Computed values

Within BEEF-vdW, Ni$_{2}$B (dinickel boride) in I4/mcm, #140 is found to have a lattice constant a of 4.996 Å and a lattice constant c of 4.289 Å. In the lab, Ni2B (I4/mcm) shows a = 4.98, c = 4.24 Å (CuAl2 type (C16)).
Within vdW-DF-cx, CsSbSe$_{2}$ in P2$_{1}$/c, #14 is found to have a lattice constant a of 7.483 Å, a lattice constant b of 10.135 Å, a lattice constant c of 7.474 Å and a cell angle β of 102.75 degrees.
Within rVV10, In in I4/mmm is found to have an isotropic shear modulus of 2.52 GPa, an isotropic Young's modulus of 7.37 GPa and an isotropic Poisson's ratio of 0.464. As measured, it has a shear modulus of 3.8 GPa (tetragonal), a Young's modulus of 10.6 GPa (body-centred tetragonal, 293 K) and a Poisson's ratio of 0.45 (298 K).
Within HSE06, Cu$_{3}$CdTi$_{4}$O$_{12}$ in Im-3, #204 is found to have a spin moment of Cu of 0.74 μB.
CoTiO$_{3}$ (cobalt(II) titanate) in R-3, #148 (using the r2SCAN+U-optimized structure) was studied in PBEsol with its own U and V, where its spin moment of Co equals 2.60 μB. In experiments on it, the ordered moment is 3.08 μB (ilmenite, for Co, 1.5 K, neutron powder diffraction).
Within B3LYP, α-scandium is found to have a volume of 25 Å³ per atom. As measured, it has a volume of 24.97 Å³/atom (diffraction).
Within B3LYP, Ba$_{3}$Ta$_{2}$Se$_{9}$ in P2$_{1}$/c, #14 (remark: it relaxed far from the starting structure) is found to have a formation energy of -1.5 eV per atom.
chalcopyrite AgGaS2 in I-42d was studied in r2SCAN+D3, where its highest phonon at Γ with LO-TO splitting equals 397 cm⁻¹.